Simulation summary

body-centered cubic Ta
functional: DFT-PBE
lattice constant a: 3.319 Å
density: 16.44 g/cm³
mean distance to the nearest neighbour: 2.874 Å
mean distance from Ta to its 8 nearest neighbours: 2.874 Å
experiment: a = 3.303 Å (body-centered cubic, 293 K), density = 16.6 g/cm³ (bulk)

InGaAlAs3 (P3m1)
functional: DFT-r2SCAN
lattice constant a: 4.113 Å
lattice constant c: 10.09 Å

LaB6 (Pm-3m), Sr-on-La substitution, on 1 of 4 sublattice sites
functional: DFT-r2SCAN
lattice constant a: 4.159 Å
mean distance from the doped site to its 24 nearest neighbours: 3.059 Å
change in volume per atom: 0.436 %

RuNi, (101) film, about 8 Å thick ({111} on the underlying cubic axes)
functional: DFT-PBE
lattice constant a: 2.595 Å
lattice constant b: 4.494 Å
mean distance to the nearest neighbour: 2.496 Å
height between the outermost atoms: 6.378 Å

Re2C (P63/mmc), Fe-on-Re substitution, on 1 of 16 sublattice sites
functional: DFT-PBEsol
lattice constant a: 2.828 Å
lattice constant c: 9.778 Å
mean distance from the doped site to its 3 nearest neighbours: 2.078 Å
change in volume per atom: -1.303 %

GaAs, S-on-As substitution, on 1 of 16 sublattice sites
functional: DFT-PBEsol
lattice constant a: 5.700 Å
mean distance from the doped site to its 4 nearest neighbours: 2.478 Å
change in volume per atom: 0.530 %

BaAlBO3F2 (P-62c), K-on-Ba substitution, on 1 of 6 sublattice sites
functional: DFT-PBEsol
lattice constant a: 4.882 Å
lattice constant c: 9.407 Å
mean distance from the doped site to its 12 nearest neighbours: 2.951 Å
change in volume per atom: 0.927 %

RbH2CdOI3 (Cc)
functional: DFT-PBEsol
lattice constant a: 10.88 Å
lattice constant b: 10.26 Å
lattice constant c: 8.556 Å

Cu2Cd Laves phase (P63/mmc)
functional: DFT-PBE
lattice constant a: 5.078 Å
lattice constant c: 8.040 Å
density: 8.860 g/cm³
mean distance to the nearest neighbour: 2.629 Å
mean distance from Cu to its 6 nearest neighbours: 2.519 Å
experiment: a = 4.96, c = 7.99 Å (MgZn2 type (C14))

W3MoN4 (Cm)
functional: DFT-PBE
lattice constant a: 7.622 Å
lattice constant b: 2.873 Å
lattice constant c: 7.642 Å

Ti3Ta3Al2C4 (P3m1)
functional: DFT-r2SCAN
lattice constant a: 3.101 Å
lattice constant c: 18.71 Å

orthorhombic SrCuO2
functional: DFT-PBEsol
lattice constant a: 3.578 Å
lattice constant b: 16.00 Å
lattice constant c: 3.917 Å
experiment: a = 3.577, b = 16.342, c = 3.918 Å (orthorhombic zigzag-chain, single crystal, Cmcm setting, on the paper's own axes)

PdPt3 (Pm-3m), Cd-on-Pd substitution, 11.1% Cd-doped
functional: DFT-PBE
lattice constant a: 3.966 Å
mean distance from the doped site to its 12 nearest neighbours: 2.827 Å
change in volume per atom: 0.630 %

InGa2PSb2 (P3m1)
functional: DFT-PBE
lattice constant a: 4.330 Å
lattice constant c: 10.70 Å

Si4C3Ge (P-4m2)
functional: DFT-r2SCAN
lattice constant a: 3.227 Å
lattice constant c: 9.523 Å

WTaS3Se (P3m1)
functional: PBE+D3(BJ)
lattice constant a: 3.261 Å
lattice constant c: 12.18 Å